Simulation summary

At the DFT-PBE level, LiAg2 (Fd-3m) shows a density of electronic states g(E) within roughly 0.2 eV on either side of the Fermi level of 0.325 states/eV per atom.

According to PBE+D3(BJ), InGaSeTe (P3m1) has a cell volume per atom of 30 Å³/atom.

At the SevenNet-0 (machine-learned potential) level, trigonal HfAl4C4 (No. 164) shows a formation energy from the elements of -0.3 eV per atom.

At the vdW-DF2 level, orthorhombic Sn3Ni3Ti2Hf (No. 44) (uniaxial [001] strain of +0.8%) shows a calculated minimum direct band gap of 0.671 eV.

According to DFT-HSE06, a two-dimensional structure of VSe2 (remark: doubtful) has a magnetic moment per atom of 0.4 μB per atom.

At the DFT-PBEsol level, monoclinic Sn2VWS8 (No. 12) (uniaxial [010] strain of +0.75%) shows a cell volume per atom of 22 Å³/atom.

At the DFT-PBEsol level, monoclinic NiFe3P4 (No. 6) (uniaxial [100] strain of -1.5%) shows a density of electronic states g(E) within roughly 0.2 eV on either side of the Fermi level of 0.369 states/eV per atom, a strain energy Es of 3.165 meV per atom and an axial stress under uniaxial loading (tensile positive) of -5.961 GPa.

According to DFT-PBEsol, Ga6AsSb5 (Cm) (-0.5% biaxial strain in the (001) plane) has a strain energy Es of 0.580 meV per atom and an average of the two in-plane principal stresses (tension taken as positive) of -0.588 GPa.

According to DFT-PBE, tetragonal ordered GaP0.4As0.6 (No. 119) has a calculated minimum direct band gap of 1.174 eV. Experiment gives GaP0.4As0.6 (alloy, F-43m) a band gap of 1.91 eV (300 K).

According to DFT-PBEsol, orthorhombic PbBr2 (remark: without LO-TO splitting) has a highest optical phonon frequency at Γ of 145 cm-1.

According to DFT-PBEsol, hexagonal ordered Sr0.5Ca0.5Mg2 (No. 186) has a cell volume per atom of 29 Å³/atom.

At the GW (G0W0@PBE) level, orthorhombic ordered AlP0.5As0.5 (No. 31) shows a calculated minimum direct band gap of 2.073 eV.

According to DFT (LDA), TiO2-II (Pbcn) (remark: without LO-TO splitting) has a highest optical phonon frequency at Γ of 834 cm-1. In the lab, TiO2 (rutile, P42/mnm) shows a highest zone-centre phonon of 826 cm⁻¹ (B2g, highest Raman-active mode).

At the optB88-vdW level, orthorhombic NbTiHf2N4 (No. 31) (+2% isotropic strain within the (001) plane) shows a density of electronic states g(E) within roughly 0.4 eV on either side of the Fermi level of 0.388 states/eV per atom.

According to DFT-PBEsol, a two-dimensional structure of Sn2TiZrS8 has a VBM depth below vacuum of 6.6 eV.

According to GW (G0W0@PBE), Cu2InGaO4 (P-3m1) (+1.5% uniaxial strain along [0001]) has a calculated band gap of 1.5 eV.